DFT results

r2SCAN gives orthorhombic GeMo2N4 (space group Aea2) a largest atomic moment of 0.89 μB, a magnetisation of 0.00 T and a lead of parallel spins over the best other order of -82.3 meV per magnetic atom.
r2SCAN gives monoclinic IrO4Y (space group P2_1/c) a largest atomic moment of 0.71 μB, a magnetisation of 0.00 T and a lead of parallel spins over the best other order of -41 meV per magnetic atom.
r²SCAN+U predicts that hexagonal BaCo2O5Ru (space group P6_3mc) has a largest atomic moment of 2.38 μB and a magnetisation of 0.00 T.
r2SCAN predicts that hexagonal BaMoO3 (space group P6_3/mmc) has a largest atomic moment of 0.69 μB, a magnetisation of 0.00 T and a size of the spin polarisation at Fermi level of 0.00 %.
r2SCAN gives NaFeO2 (space group R3) a largest atomic moment of 3.56 μB, a magnetisation of 0.00 T and a lead of parallel spins over the best other order of -357 meV per magnetic atom. As measured, NaFeO2 (R-3m) has a saturation moment per atom of 1.25 μB (in a saturating field, pulsed-field magnetization to 25 T). As measured, NaFeO2 (β, Pna21) has an ordered moment of 4.2 μB (for Fe, 290 K).
r²SCAN+U gives V2SiO4 (space group Imma) a largest atomic moment of 2.17 μB, a magnetisation of 0.00 T and a lead of parallel spins over the best other order of -268 meV per magnetic atom.
r²SCAN+rVV10 gives MnS2 (space group Pnnm) a largest atomic moment of 3.46 μB, a magnetisation of 0.68 T, a size of the spin polarisation at Fermi level of 93 % and a lead of parallel spins over the best other order of 21 meV per magnetic atom. When MnS2 (Pa-3) is measured, the ordered moment is 5 μB (for Mn, 4.2 K).
r2SCAN gives tetragonal FeRh2Sn2Ti2 (space group P-4m2) a largest atomic moment of 2.61 μB, a magnetisation of 0.00 T, a size of the spin polarisation at Fermi level of 0.00 % and a lead of parallel spins over the best other order of -151 meV per magnetic atom.
r²SCAN+rVV10 gives NiAuO2(NO3) (space group P21/c) a largest atomic moment of 1.57 μB, a magnetisation of 0.00 T and a lead of parallel spins over the best other order of -18 meV per magnetic atom.
r2SCAN gives trigonal CuLi12N6NaNi4 (space group P-3m1) a largest atomic moment of 0.67 μB, a magnetisation of 0.00 T and a lead of parallel spins over the best other order of -26 meV per magnetic atom.
r2SCAN predicts that KSr5Ti4TaVN12 (space group P4mm) has a largest atomic moment of 0.43 μB, a magnetisation of 0.00 T, a size of the spin polarisation at Fermi level of 0.00 % and a lead of parallel spins over the best other order of -50 meV per magnetic atom.
r2SCAN gives tetragonal Fe3SiSn (space group P4/nmm) (remark: the magnetic order is undecided) a largest atomic moment of 2.74 μB, a magnetisation of 1.01 T and a size of the spin polarisation at Fermi level of 27 %.
r2SCAN predicts that triclinic diiron nitride (Fe2N) (space group P-1) has a largest atomic moment of 2.90 μB, a magnetisation of 1.19 T, a size of the spin polarisation at Fermi level of 33 % and a lead of parallel spins over the best other order of -46 meV per magnetic atom. Measurements on Fe2N (Pbcn) find an ordered moment of 0.06 μB (for Fe, average moment per Fe). Measurements on Fe2N (ζ, Pbcn) find a saturation moment per atom of 0.033 μB.
r2SCAN predicts that tetragonal Be2Ni (space group I4/mmm) has a largest atomic moment of 0.36 μB, a magnetisation of 0.16 T, a size of the spin polarisation at Fermi level of 14 % and a lead of parallel spins over the best other order of 4.6 meV per magnetic atom.
r²SCAN+U predicts that Pr3CoO6 (space group Cmc21) (remark: 4f moments left out) has a largest atomic moment of 2.79 μB, a magnetisation of 0.30 T and a lead of parallel spins over the best other order of 1 meV per magnetic atom.
r²SCAN+U+rVV10 predicts that MnF2 (space group Pa-3) has a largest atomic moment of 4.28 μB, a magnetisation of 0.00 T and a lead of parallel spins over the best other order of -15 meV per magnetic atom. Experiment gives MnF2 (rutile, P42/mnm) an ordered moment of 5 μB (for Mn).
r²SCAN+U gives CuRu2O6 (space group Immm) a largest atomic moment of 1.11 μB and a magnetisation of 0.00 T.
r²SCAN+U predicts that triclinic Ag2Fe2O5Zr (space group P1) has a largest atomic moment of 3.90 μB, a magnetisation of 0.00 T, a size of the spin polarisation at Fermi level of 2 % and a lead of parallel spins over the best other order of -212 meV per magnetic atom.
r2SCAN gives triclinic MoO6PdRu (space group P-1) a largest atomic moment of 0.82 μB, a magnetisation of 0.01 T and a size of the spin polarisation at Fermi level of 27 %.
r²SCAN+U gives tetragonal NiO6RhSr2 (space group I4/m) a largest atomic moment of 1.66 μB, a magnetisation of 0.00 T and a lead of parallel spins over the best other order of -18.5 meV per magnetic atom.
r2SCAN predicts that LiFe2Pt (space group F-43m) has a largest atomic moment of 3.07 μB, a magnetisation of 1.40 T, a size of the spin polarisation at Fermi level of 69 % and a lead of parallel spins over the best other order of 95 meV per magnetic atom.
r²SCAN+rVV10 gives monoclinic CoMoS6Ti (space group Pm) a largest atomic moment of 1.11 μB and a size of the spin polarisation at Fermi level of 53 %.
r2SCAN predicts that CoPd5SiB (space group Pmc21) (remark: the magnetic order is undecided) has a largest atomic moment of 1.81 μB, a magnetisation of 0.00 T, a size of the spin polarisation at Fermi level of 0.00 % and a lead of parallel spins over the best other order of -3 meV per magnetic atom.
r2SCAN predicts that orthorhombic AsHfMn (space group Pnma) has a largest atomic moment of 2.92 μB, a magnetisation of 0.00 T, a size of the spin polarisation at Fermi level of 0.00 % and a lead of parallel spins over the best other order of -15 meV per magnetic atom.
r²SCAN+U+rVV10 predicts that VAsO4F (space group P2/c) (remark: the magnetic order is undecided) has a largest atomic moment of 0.83 μB, a magnetisation of 0.17 T and a lead of parallel spins over the best other order of 0.0 meV per magnetic atom.
r2SCAN gives monoclinic In2NbO3 (space group P2_1) a largest atomic moment of 0.25 μB, a magnetisation of 0.03 T, a size of the spin polarisation at Fermi level of 30 % and a lead of parallel spins over the best other order of 9 meV per magnetic atom.
r²SCAN+U predicts that FeOsO4 (space group C2/m) has a largest atomic moment of 3.87 μB, a magnetisation of 0.00 T, a size of the spin polarisation at Fermi level of 0.00 % and a lead of parallel spins over the best other order of -11 meV per magnetic atom.
r2SCAN gives FeCoB (space group P4/mbm) a largest atomic moment of 2.47 μB, a magnetisation of 1.64 T, a size of the spin polarisation at Fermi level of 70 % and a lead of parallel spins over the best other order of 117 meV per magnetic atom.
r2SCAN predicts that tetragonal Fe6SiW (space group P4/mmm) has a largest atomic moment of 2.78 μB, a magnetisation of 1.43 T, a size of the spin polarisation at Fermi level of 24 % and a lead of parallel spins over the best other order of 91 meV per magnetic atom.
r2SCAN predicts that orthorhombic Ba2Te5Ti2 (space group P2_12_12_1) has a largest atomic moment of 0.83 μB and a magnetisation of 0.00 T.
r2SCAN predicts that SmMn2Ge2 (space group I4/mmm) (remark: 4f moments left out) has a largest atomic moment of 3.59 μB, a magnetisation of 0.00 T, a size of the spin polarisation at Fermi level of 0.00 % and a lead of parallel spins over the best other order of -67 meV per magnetic atom. Experimentally, SmMn2Ge2 (I4/mmm) has a saturation moment per atom of 0.74 μB (tetragonal ThCr2Si2-type, FM-2, single crystal, 2 K, vibrating sample magnetometry).
r2SCAN predicts that tetragonal BCo2Ni4 (space group P4/nbm) (remark: the magnetic order is undecided) has a largest atomic moment of 2.07 μB, a magnetisation of 0.88 T, a size of the spin polarisation at Fermi level of 40 % and a lead of parallel spins over the best other order of 0.0 meV per magnetic atom.